Calculated properties

PET-OMat-S (machine-learned potential) gives MgCd2Zn2S5 (Imm2) (+1% biaxial strain in the (001) plane, other dimensions held) (remark: without LO-TO splitting) a highest Γ-point phonon frequency of 362 1/cm.
r2SCAN+rVV10 gives tetragonal TiRhNi2 (I4/mmm) a calculated band-gap energy of 0.00 eV.
HSE06 predicts that orthorhombic ReCrB2 (Amm2) (remark: without LO-TO splitting) has a highest Γ-point phonon frequency of 784 1/cm.
r2SCAN+SOC gives orthorhombic Sn3PbS3Se (Pmmm) a formation energy per atom of -0.44 eV per atom.
r2SCAN-L gives tetragonal ScZrTi2P2 (I4mm) a N(E) within ~0.2 eV of EF of 0.733 states/eV per atom.
HSE06 gives trigonal GaAl3N2P2 (P3m1) (+4.5% (0001) biaxial strain) a calculated band-gap energy of 0.45 eV.
r2SCAN predicts that tetragonal MgTiGa2 (P4/mmm) (uniaxial strain ∥ [001]: +1.6%) has a N(E) within ~0.2 eV of EF of 0.345 states/eV per atom, a Fermi velocity averaged over the Fermi surface of 5.632 10⁵ m/s, a strain energy of 2.047 meV/atom and a σ (uniaxial, tension positive) of 2.509 GPa.
PBEsol predicts that monoclinic K3AgBr3I (Cm) has a formation energy per atom of -1.41 eV per atom.
rVV10 gives rhombohedral titanium monofluoride (R-3m) (+1% (0001) biaxial strain) a wavenumber of the lowest-lying optical phonon at the Brillouin zone centre (negative if imaginary) of 141.2 1/cm.
HSE06 gives tetragonal BaSe2S (P-42_1m) (uniaxial strain ∥ [100]: -3%) a calculated band-gap energy of 1.77 eV.
HSE06 predicts that ZrZnGa2 (P4/mmm) (remark: without LO-TO splitting) has a highest Γ-point phonon frequency of 241 1/cm.
r2SCAN gives CoAlSi (P21/m) (at 6 GPa) (remark: without LO-TO splitting) a highest Γ-point phonon frequency of 486 1/cm.
SevenNet-0 (machine-learned potential) gives monoclinic Cd2Mg3ZnS6 (Cm) a bulk modulus of 55 GPa.
PBEsol gives orthorhombic ZnSn2O5 (Cmcm) a wavenumber of the lowest-lying optical phonon at the Brillouin zone centre (negative if imaginary) of 64.60 1/cm.
PBEsol predicts that trigonal Ca3Mg2Cu2As4 (P-3m1) (remark: doubtful: the gap is so narrow that the bands may be inverted) has an electron effective mass m* of 0.39 m₀.
r2SCAN gives tetragonal TiNiSb (P4/nmm) a V/N of 16.6 Å³ per atom. Experiment gives TiNiSb (F-43m) a volume of 16.92 Å³/atom (diffraction).